First-principles data

- cubic MnPdCr<sub>4</sub>S<sub>8</sub> (space group F-43m, cubic): r2SCAN meta-GGA net magnetic moment 1.07 μB/atom
- InGa2AlO6 (space group C2/c): HSE06 hybrid DFT computed least direct gap 3.88 eV
- rhombohedral Ba<sub>2</sub>BiSbO<sub>6</sub> (space group R-3, rhombohedral): r2SCANh (remark: without LO-TO splitting) highest zone-center phonon frequency 706 cm-1
- monoclinic KSn<sub>4</sub>Te<sub>5</sub> (space group C2/m, monoclinic), (001) slab: r2SCAN+rVV10 surface energy 0.34 J/m2
- tetragonal CuAlOTe (space group P4/nmm, tetragonal): r2SCAN meta-GGA computed band gap 0.00 eV
- orthorhombic Cs<sub>2</sub>Pt<sub>3</sub>Se<sub>4</sub> (space group Fmmm, orthorhombic): r2SCAN meta-GGA shear modulus 9 GPa, Young's modulus 24 GPa
- LuMoO4 (space group C2/c): r2SCAN meta-GGA bulk modulus 174 GPa
- 27R-SiC (space group R3m): r2SCAN meta-GGA lattice thermal conductivity along a at 300 K by the Boltzmann equation in r2SCAN 398.86 W/(m K), lattice thermal conductivity along b at 300 K by the Boltzmann equation in r2SCAN 398.86 W/(m K), lattice thermal conductivity along c at 300 K by the Boltzmann equation in r2SCAN 302.85 W/(m K), free path beyond which half of the heat is carried at 300 K by the Boltzmann equation in r2SCAN 658.3 nm, mean lattice thermal conductivity with one isotope of each element at 300 K by the Boltzmann equation in r2SCAN 413.94 W/(m K), share of the heat-carrying phonons' scattering that is by four-phonon collisions at 300 K by the Boltzmann equation in r2SCAN 1.2 %; vs experimental value: SiC (6H, P63mc): thermal conductivity 490 W/(m K) (single crystal, in the basal plane, 300 K, high purity), thermal conductivity 273 W/(m K) (single crystal, along c, 300 K, semi-insulating)
- monoclinic Ba<sub>2</sub>V<sub>3</sub>O<sub>9</sub> (space group P2<sub>1</sub>, monoclinic): r2SCAN meta-GGA bulk modulus 54 GPa
- spinel ZnCr<sub>2</sub>O<sub>4</sub>: r2SCAN with the gap of HSE06, with independent particles film's extinction coefficient k at 365 nm 0.00, film's refractive index n at 365 nm 2.19
- LaPd5 (space group P6/mmm), (20-21) surface: r2SCAN meta-GGA surface energy 1.43 J/m2
- C40 HfSn<sub>2</sub>: r2SCAN meta-GGA density 10.34 g/cm³, energy above competing phases -2 meV/atom, cohesive energy 4.56 eV/atom, states at Fermi level 0.38 per eV per atom
- stannite Cu<sub>2</sub>ZnGeTe<sub>4</sub>: r2SCAN+rVV10 density 6.02 g/cm³, energy above competing phases 14 meV/atom, cohesive energy 3.21 eV/atom, states at Fermi level 0.04 per eV per atom; vs experimental value: density 6.067 g/cm³ (stannite, 300 K, X-ray)
- trigonal NaNb<sub>2</sub>Te<sub>4</sub> (space group P3m1, trigonal): r2SCAN+rVV10 volume 27.2 Å³/atom
- AlTi2V2N3 (space group P63/mmc): r2SCAN meta-GGA net magnetic moment 0.00 μB/atom
- tetragonal AgCuZnSnSe<sub>4</sub> (space group I-4, tetragonal): r2SCAN+rVV10 net magnetic moment 0.00 μB/atom
- rhombohedral CdZnSeS (space group R3m, rhombohedral), (11-20) slab: r2SCAN meta-GGA ionization energy 6.10 eV
- AlF3 (space group Pm-3m): r2SCAN meta-GGA formation energy -3.86 eV/atom; vs experimental value: AlF3 (R-3c): formation enthalpy -3.9136 eV/atom (single crystal, 298.15 K, fluorine combustion calorimetry)
- hexagonal Au<sub>2</sub>InGa<sub>2</sub> (space group P6<sub>3</sub>/mmc, hexagonal): r2SCAN+rVV10 formation energy -0.25 eV/atom
- orthorhombic Sr<sub>7</sub>In<sub>3</sub>N<sub>2</sub> (space group Cmmm, orthorhombic): r2SCAN meta-GGA formation energy -0.63 eV/atom
- tetragonal KCo<sub>2</sub>As<sub>2</sub> (space group I4/mmm, tetragonal): r2SCAN+rVV10, from the Fermi surface mean plasma frequency 3.19 eV
- tetragonal MgZrGa<sub>2</sub> (space group P4/mmm, tetragonal), (211) slab: r2SCAN meta-GGA surface energy 1.32 J/m2
- orthorhombic Ba<sub>3</sub>Pt<sub>4</sub>As<sub>4</sub> (space group Immm, orthorhombic): r2SCAN meta-GGA density 9.42 g/cm³, energy above competing phases 56 meV/atom, cohesive energy 4.66 eV/atom, states at Fermi level 0.36 per eV per atom
- rhombohedral Mg<sub>3</sub>Pd<sub>4</sub>Bi (space group R-3m, rhombohedral): r2SCAN, for the best-conducting or the mean polarisation (remark: above a zero of ε1 at 8.76 eV that is too damped to count) energy of the lowest plasmon for the best-conducting or the mean polarisation 11.37 eV
- rhombohedral Bi<sub>2</sub>SnTe<sub>4</sub> (space group R-3m, rhombohedral): vdW-DF-cx formation energy -0.24 eV/atom; vs experimental value: formation enthalpy -170.5 kJ/mol (298 K, EMF)
- monoclinic Mg<sub>2</sub>HgZn<sub>2</sub>Se<sub>5</sub> (space group C2, monoclinic): r2SCAN+rVV10 volume 25.0 Å³/atom
- monoclinic Mg<sub>2</sub>Te<sub>3</sub>O<sub>8</sub> (space group C2/c, monoclinic), (111) slab: r2SCAN meta-GGA surface energy 0.48 J/m2
- Na2ZnSiO4 (space group Pc): r2SCAN+rVV10 computed band gap 3.84 eV
- MgCr2O4 (space group Fd-3m): r2SCAN meta-GGA computed band gap 2.79 eV; vs experimental value: MgCr2O4 (Fd-3m): optical gap 1.95 eV (nanostructure, diffuse reflectance)
- rhombohedral Na<sub>3</sub>Ag<sub>3</sub>W<sub>2</sub>O<sub>6</sub>F<sub>6</sub> (space group R-3, rhombohedral): r2SCAN meta-GGA density 5.97 g/cm³, energy above competing phases -24 meV/atom, cohesive energy 4.71 eV/atom
- SrHfO3 (space group Pnma): r2SCAN meta-GGA density-of-states mass of the electrons 0.88 mₑ, density-of-states mass of the holes 9.93 mₑ, electrons' least distance to the next band, among the states near their edge 0.01 eV, electron mass in the lightest direction 0.52 mₑ, electron mass in the heaviest direction 0.93 mₑ, distance from the electrons' edge to the other spin's 0.00 eV
- rhombohedral TbCuO<sub>2</sub> (space group R-3m, rhombohedral): HSE06 hybrid DFT (remark: 4f levels left out) computed least direct gap 3.96 eV, computed band gap with spin-orbit coupling 3.84 eV